Simulation summary

Crystal, Symmetry, Case, Functional, Remark, Result, expt.
SiGeC2, P-4m2, "N substituting for C (next to 4 Si), 1 in 16", LDA, doubtful, net spin moment of the cell 0.000 μB; largest spin moment on one atom 0.000 μB, -
Rh₃Te₂, "Cmcm, orthorhombic", "(100) surface plane, 7.4 Å thick layer", PBEsol, -, density of states within about 0.2 eV of the Fermi level 0.531 states/eV per atom, -
Sc4IrCuZn2, R-3m, "Ca substituting for Sc (next to 1 Cu, 3 Ir and 4 Zn), 1 in 16", optB88-vdW, "doubtful: the average over energy may be far from the value at the Fermi level itself, and can even change the other way", density of states within about 0.4 eV of the Fermi level 0.665 states/eV per atom, -
epsilon-InSe, "P-6m2, hexagonal", -, HSE06, -, theoretical smallest direct gap 1.045 eV, "band gap 1.31 eV (4 K, near-band-edge photoluminescence peak)"
BiSb3S3Te3, Cm, -, HSE06@PBE, -, theoretical smallest direct gap 0.528 eV, -
ordered In₀.₂Ga₀.₈, "P4/nbm, tetragonal", -, PBEsol, -, density of states within about 0.2 eV of the Fermi level 0.390 states/eV per atom, -
Ni2B, I4/mcm, "(101) surface, 6.4 Å film", PBE, -, density of states within about 0.2 eV of the Fermi level 0.658 states/eV per atom, -
BaHfZn₂, "P4/mmm, tetragonal", "(110) surface plane, 9.9 Å thick layer", PBE, -, mean distance to the nearest neighbour 2.937 Å; distance between the film's outermost nuclei 9.168 Å; shortest distance between two atoms 2.718 Å, -
TiVO₄, "Cmmm, orthorhombic", "neutral boron interstitial, 24-atom supercell", HSE06, -, net spin moment of the cell 7 μB; largest spin moment on one atom 1.272 μB, -
HfTaC₂, "P4/mmm, tetragonal", -, MACE-MPA-0 (machine-learned potential), -, energy of formation -0.87 eV per atom, -
BaPbSr₂Sn₄O₁₂, "I4/mmm, tetragonal", -, r2SCAN, -, volume 13.7 Å³ per atom, -
Ga₅AlAs₆, "R3, rhombohedral", "neutral aluminum vacancy, 48-atom cell, chemical potentials of the pure elements", PBE, -, defect formation energy 3.45 eV, -